DFT results

monoclinic Hg$_9$Cd$_3$S$_{10}$Se$_2$ (Pm) | PBEsol | energy of mixing ΔE$_{mix}$ (reference states: Cd$_6$S$_5$Se and Hg$_6$S$_5$Se, both in space group R3m) 1.032 meV/atom
monoclinic Ga$_2$In$_5$AsSb$_6$ (Cm), Ge on the Ga site (next to 1 As and 3 Sb), 1 in 6 | PET-MAD-S 1.6 (machine-learned potential) | energy of substitution 0.83 eV
hexagonal ordered Hf$_{0.5}$Zr$_{0.5}$NbN$_2$ (P$\bar{6}$m2), neutral Hf vacancy defect, 32-atom cell | r²SCAN+D3(BJ)+SOC | density of electronic states g(E) within roughly 0.4 eV on either side of the Fermi level 0.300 states/eV per atom
monoclinic hafnium pentatelluride (HfTe$_5$) (Cm) | rVV10 | shear modulus (VRH average) 13.09 GPa | aggregate Young's modulus Y (VRH) 33.11 GPa | VRH Poisson's ratio 0.264
BC8 elemental silicon, W on a lattice site, 1 in 64 | SCAN+rVV10 | cell spin magnetic moment 1.953 μB | maximum atom-resolved spin moment 1.156 μB
tetragonal Al$_3$CuRuCo (I4/mmm) | PET-OMat-S (machine-learned potential) | shear modulus (VRH average) 84.23 GPa | aggregate Young's modulus Y (VRH) 215.0 GPa | Γ-point frequency of the computational cell's topmost phonon branch 386.5 cm⁻¹ | energy of mixing ΔE$_{mix}$ (reference states: Ru$_2$CuAl$_3$ and Co$_2$CuAl$_3$, both in space group P4/mmm) 6.414 meV/atom | VRH Poisson's ratio 0.276 | longitudinal acoustic velocity (polycrystalline average) 6.441 km/s
monoclinic Cu$_2$Li$_2$TeO$_6$ (C2/m) | optPBE-vdW | computed E$_{gap}$ (HOMO-LUMO) 0.771 eV
tetragonal RhIr$_2$ (P4/mmm), (101) surface, 10.5 Å film | PBEsol | density of electronic states g(E) within roughly 0.2 eV on either side of the Fermi level 1.173 states/eV per atom
tetragonal AlCo$_8$ (I4/mmm), (001) surface, 7.0 Å film | PBEsol | electron work function 4.73 eV
RbUO3 (Pm-3m), K substituting for Rb, 1 in 8 | HSE06 (remark: doubtful) | computed largest eigenvalue gap in the neighborhood of the Fermi level 3.402 eV
tetragonal Cu$_4$Pt$_5$W (P4/mmm) | HISS | computed energy band gap 0.00 eV
tetragonal Al$_2$Sc$_2$La (P4/mbm), (100) surface, 4.3 Å film | r²SCAN | mean nearest-neighbor separation 2.929 Å | distance between the top and bottom atomic planes of the slab 2.674 Å | shortest nearest-neighbor distance 2.887 Å
rhombohedral Ir$_3$Hf$_2$Y$_2$ (R$\bar{3}$m) | HSE06 | density of electronic states g(E) within roughly 0.2 eV on either side of the Fermi level 0.257 states/eV per atom
PuCl3 (P63/m), (0001) surface, 6.2 Å film | PBEsol | surface energy 0.44 J m-2
monoclinic PdPtFe$_2$ (P2/m) | r²SCAN | density of electronic states g(E) within roughly 0.4 eV on either side of the Fermi level 0.617 states/eV per atom | spin polarisation near the Fermi level -59.55 % | maximum atom-resolved spin moment 3.290 μB
cubic AgIrSc$_2$ (Fm$\bar{3}$m), (110) surface, 6.9 Å film | HSE12s+SOC | density of electronic states g(E) within roughly 0.2 eV on either side of the Fermi level 0.700 states/eV per atom
orthorhombic RhTaGe (Pnma) | HSE06 (remark: doubtful: it includes the strain energy of another functional's geometry) | formation enthalpy -0.74 eV/atom
orthorhombic scandium sesquitelluride (Sc$_2$Te$_3$) (Fddd), (001) surface, 18.2 Å film | r²SCAN | computed energy band gap 0.60 eV
monoclinic Bi$_2$Sr$_2$O$_2$Te$_3$ (C2/m), (010) surface, 4.2 Å film | HISS+SOC | E$_{vac}$ − E$_{VBM}$ 5.38 eV
monoclinic PtCo$_3$Fe (P2$_1$/m), (010) surface, 7.2 Å film | r²SCAN | electron work function 4.54 eV
cubic YPo (Fm$\bar{3}$m) | r²SCAN+SOC | cell volume per atom 31.8 A^3/atom [lab value: volume = 30.53 Å³/atom (diffraction)]
HfBiTe (R-3m), sheet, 4 layers | r²SCAN+D3(BJ) | electron work function 4.81 eV
tetragonal IrTa$_2$B$_2$ (P4/mbm) | r²SCAN | density of electronic states g(E) within roughly 0.4 eV on either side of the Fermi level 0.449 states/eV per atom
tetragonal MnV$_2$GeN (I4/mcm) | SevenNet-0 (machine-learned potential) (remark: doubtful: it relaxed to a cell whose proportions differ from the given one's by over 8%) | Debye temperature from elastic wave velocities 390.7 K
Au2CuIn2Sn (R3m), neutral O interstitial, 24-atom cell, from the pure elements | vdW-DF-cx (remark: doubtful: it includes the strain energy of another functional's geometry) | formation energy -1.18 eV
tetragonal SnTe$_3$ (P4/nmm), (110) surface, 9.3 Å film | LDA | density of electronic states g(E) within roughly 0.2 eV on either side of the Fermi level 0.372 states/eV per atom
tetragonal Co$_8$Ti (I4/mmm) | MEAM (force field) | bulk elastic modulus 194 GPa
HfPt4Se10 (P-3m1), neutral H interstitial, 45-atom cell | rev-vdW-DF2 | density of electronic states g(E) within roughly 0.4 eV on either side of the Fermi level 0.205 states/eV per atom
tetragonal ordered Mg$_{0.25}$Cd$_{0.5}$Hg$_{0.25}$Se (I$\bar{4}$2m) | r²SCAN | lattice parameter along the a axis 6.089 Å | c-axis lattice parameter 12.23 Å
tetragonal ordered In$_{0.75}$Al$_{0.25}$P (I$\bar{4}$2m), Pb on the In site (site 1 of 2), 1 in 12 | PBEsol | energy of substitution 1.49 eV
tetragonal Cu$_2$TiGe (P4/mmm) | r²SCAN+D3(BJ)-ATM+SOC | formation enthalpy -0.26 eV/atom
orthorhombic LiCs$_2$Sb (Cmcm) | r²SCAN | cell volume per atom 44.0 A^3/atom